First-principles data

Calculations on InGa2AlAs4 (R3m) with SCAN yield a calculated smallest direct gap of 0.285 eV. Calculations on ZnGa2GeN4 (I-42m) with mBJ yield a calculated smallest direct gap of 2.857 eV. Experiment gives ZnGa2GeN4 (alloy, P63mc) a band gap of 3.02 eV. With GW (G₀W₀@r2SCAN), we obtain for Al2NP (Pmn21) (+3% biaxial strain in the (001) plane) a calculated smallest direct gap of 1.417 eV. Calculations on RbCsH2I4 (I422, No. 97) with r2SCAN0+SOC yield a calculated smallest direct gap of 5.423 eV. With WC, we obtain for HgNaKTe2 (I-4m2, No. 119) a calculated smallest direct gap of 0.235 eV. With DD-RSH-CAM, we obtain for AlScN2 (R3m, No. 160) ((0001) biaxial strain, ε = +3%) a calculated smallest direct gap of 4.681 eV. Calculations on Ba2Cd2O2SeTe (P3m1) with HISS yield a calculated smallest direct gap of 2.038 eV. With hybrid DFT (HSE06), we obtain for CuAuRb2Se2 (C2/m, No. 12) ([001] axis strained uniaxially by -1%) a calculated smallest direct gap of 2.355 eV. With WC, we obtain for Na2K3RbP2 (P3m1, No. 156) a calculated smallest direct gap of 0.330 eV. With sX-LDA, we obtain for BiCd3Br2Cl (Pm, No. 6) a calculated smallest direct gap of 0.289 eV. With HSE03, we obtain for AuKBaF6 (C2, No. 5) (in the unit cell of BaAgAuF6) (remark: doubtful: this method may have relaxed the cell to another structure than the given one) a calculated smallest direct gap of 3.288 eV. With vdW-DF-cx, we obtain for Ba2CaSb2 (P-3m1) (on the lattice of Ba2SrSb2) a calculated smallest direct gap of 0.456 eV. Calculations on AlIn2P2As (I-4m2, No. 119) ((001) biaxial strain, ε = -0.8%) with M06-SX yield a calculated smallest direct gap of 1.847 eV. Calculations on Nb2KCsO6 (R3m, No. 160) with DFT (r2SCAN) yield a calculated smallest direct gap of 3.265 eV. With hybrid DFT (HSE06), we obtain for AlInSc2N4 (C2/m, No. 12) ([100] axis strained uniaxially by -1.6%) a calculated smallest direct gap of 3.055 eV. Calculations on SnGaCuSe4 (I-4, No. 82) (in the unit cell of CuAlSnSe4) with DD-RSH-CAM yield a calculated smallest direct gap of 1.655 eV.